| formula | symmetry | case | theory | remark | mean atomic volume [A^3/atom] | measured |
|---|---|---|---|---|---|---|
| trigonal Li3Te2 | P-3m1 | - | HISS | - | 23.3 | - |
| fcc gold | - | -0.75% [111] uniaxial strain | r2SCAN | doubtful: the k-mesh, or the interpolation on it, may be too coarse | 17.5 | unstrained Au (Fm-3m): volume 16.88 Å³/atom (293 K, diffraction) |
| Ti2Pt2NiCuZn2 | P-4m2 | - | r2SCAN | - | 13.9 | - |
| orthorhombic tridymite (silica) | C222_1 | at 1.5 gigapascals | Vashishta (force field) | - | 13.5 | SiO2 (C2221) at ambient pressure: volume 15.08 Å³/atom (diffraction) |
| monoclinic Pb2MgSnSe4 | P2/m | - | LDA | - | 25.8 | - |
| monoclinic Y3LuB4 | Cm | ε_biax = -1.6% in the (001) plane | PBEsol | - | 17.0 | - |
| monoclinic TaWMo2 | C2/m | - | AM05 | - | 15.8 | - |
| cubic La4O | Pm-3m | - | LDA | - | 26.9 | - |
| orthorhombic Yb2Ag3RuSi4 | C222 | - | r2SCAN | - | 17.8 | - |
| monoclinic sulphur dioxide | P2_1 | at 6 gigapascals | vdW-DF-C09 | - | 12.3 | SO2 (Aea2) at ambient pressure: volume 18.45 Å³/atom (143 K, diffraction) |
| cubic TiTaCr4 | F-43m | - | MS-PBEl | - | 13.3 | - |
| monoclinic LiBaBO3 | C2/m | - | PBEsol | - | 12.1 | LiBaBO3 (P21/c): volume 12.03 Å³/atom (diffraction) |
| Au3Al | P4/mmm | - | r2SCAN+SOC | - | 16.7 | - |
| RbAg2AuS2 | C2/m | +0.8% biaxial strain in the (010) plane | optB88-vdW | doubtful: it relaxed to a cell whose proportions differ from the given one's by over 8% | 27.8 | - |
| orthorhombic Y2Sc2AlN5 | Immm | - | HSE06 | - | 12.2 | - |
| monoclinic AgPb2Br5 | C2/c | at 1.5 gigapascals | CHGNet 0.3.0 (machine-learned potential) | - | 29.3 | AgPb2Br5 (C2/c) at ambient pressure: volume 29.22 Å³/atom (diffraction) |
| monoclinic Ba2Zn3CdO6 | C2 | - | SevenNet-l3i5 (machine-learned potential) | - | 14.7 | - |
| tetragonal gallium arsenate | I-4 | - | PBEsol | - | 16.4 | GaAsO4 (P3121): volume 13.63 Å³/atom (293 K, diffraction) |
| delafossite CuGaO2 | R-3m | +1.6% uniaxial strain along [0001] | MACE-MPA-0 (machine-learned potential) | - | 11.6 | unstrained CuGaO2 (R-3m): volume 11.32 Å³/atom (diffraction) |
| monoclinic CuCd2InSe4 | Cm | ε_biax = +1% in the (010) plane | SevenNet-0 (machine-learned potential) | - | 28.0 | - |
| orthorhombic silver(III) oxide | Fdd2 | - | PBEsol | - | 12.4 | volume 12.36 Å³/atom (diffraction) |
| TiHfB2 | Amm2 | - | r2SCAN | - | 11.8 | - |
| cubic TiW2 | Fd-3m | - | TPSS | - | 17.2 | - |
| PtAu | R-3m | - | r2SCAN+rVV10 | - | 16.1 | - |
| rock-salt niobium monocarbide | - | ε_biax = -1% in the (110) plane | r2SCAN | - | 11.1 | unstrained NbC (Fm-3m): volume 11.16 Å³/atom (diffraction) |
| tetragonal InGaAl2N4 | I-42m | ε_biax = +1.2% in the (001) plane | PBEsol | - | 11.9 | - |
| LiHfIrPb | F-43m | - | PET-OMat-S (machine-learned potential) | - | 17.6 | - |
| LaScO3 | P21/m | - | PBEsol | - | 15.6 | LaScO3 (Pnma): volume 13.31 Å³/atom (diffraction) |
| Sc2SeS | P63/mmc | - | LDA | - | 17.9 | - |
| monoclinic KHfO3 | C2/m | - | rev-vdW-DF2 | - | 14.1 | - |
| cubic strontium hexafluorogermanate | Fm-3m | ε_biax = +1.2% in the (111) plane | HSE06 | - | 18.8 | - |
| HfZrV10 | C2/m | +1.6% biaxial strain in the (001) plane | MACE-MPA-0 (machine-learned potential) | - | 15.2 | - |